Formula & Symmetry & System & lab value & Theory & Remark & Result \\
\hline
β-beryllia & - & -1% isotropic strain within the (110) plane & unstrained BeO (P42/mnm): volume = 6.97 Å³/atom (diffraction) & r2SCAN & - & volume 7 Å³ per atom \\
NbV & Fd$\bar{3}$m & keeping the TaNb lattice & - & BEEF-vdW & doubtful; without LO-TO splitting & top optical phonon 182 cm⁻¹ \\